Computed values

Q: What does BEEF-vdW give for dicopper tin trisulfide (Cu$_2$SnS$_3$) (#44) (3 GPa)?
A: The mean atomic volume is 20 A^3/atom.
In experiments on Cu2SnS3 (Cc) at ambient pressure, the volume is 20.06 Å³/atom (293 K, diffraction).

Q: What does PBEsol give for lutetium disilicide (LuSi$_2$) (#141)?
A: The mean atomic volume is 18 A^3/atom.
In the lab, LuSi2 (P6/mmm) shows a volume of 16.44 Å³/atom (diffraction).

Q: What does Stillinger-Weber (force field) give for Cd4Zn3S6Se (R3m)?
A: The mean atomic volume is 23 A^3/atom.

Task: estimate the r²SCAN+D3(BJ) result for LaHBrI (R3m) (at 0.5 GPa).
Answer: mean atomic volume 27 A^3/atom

Task: estimate the r2SCAN result for KGaSnS$_4$ (#82) (biaxially strained by -0.75% in the (001) plane).
Answer: mean atomic volume 28 A^3/atom

Q: What does PBEsol give for Zn$_2$Si$_2$Sb$_3$As (#5)?
A: The mean atomic volume is 26 A^3/atom.

Task: estimate the r²SCAN+D3(BJ)-ATM result for AlGaSe$_5$ (#82) (0.5 GPa).
Answer: mean atomic volume 24 A^3/atom

Q: What does r²SCAN+rVV10 give for cupric sulfide (CuS) (#216)?
A: The mean atomic volume is 17 A^3/atom.
In the lab, CuS (P63/mmc) shows a volume of 17.01 Å³/atom (diffraction).

Task: estimate the r²SCAN+SOC result for BaSeI (#12).
Answer: mean atomic volume 40 A^3/atom

Q: What does PBEsol give for GeSiO$_4$ (#65) (biaxially strained by +1% in the (001) plane)?
A: The mean atomic volume is 9 A^3/atom.

Q: What does LDA give for Cd$_2$HgZnSe$_3$S (#25) (biaxially strained by +1.2% in the (001) plane)?
A: The mean atomic volume is 25 A^3/atom.

Task: estimate the HSE06 result for Sr4SnTe5 (R-3m).
Answer: mean atomic volume 37 A^3/atom

Q: What does rev-vdW-DF2 give for Pt$_4$Mg$_3$In$_5$ (#215)?
A: The mean atomic volume is 22 A^3/atom.

Task: estimate the r²SCAN+D3(BJ) result for bismuth triselenide (Bi$_2$Se$_3$) (#164).
Answer: mean atomic volume 30 A^3/atom
Measurements on Bi2Se3 (R-3m) find a volume of 28.38 Å³/atom (diffraction).

Task: estimate the HSE06 result for sodium yttrium oxide (NaYO$_2$) (#194) (uniaxial strain ε = +2% along [11$\bar{2}$0]).
Answer: mean atomic volume 14 A^3/atom
In the lab, unstrained NaYO2 (C2/c) shows a volume of 13.62 Å³/atom (diffraction).

Task: estimate the PBEsol result for In$_2$Ga$_2$AsSb$_2$P (#6).
Answer: mean atomic volume 27 A^3/atom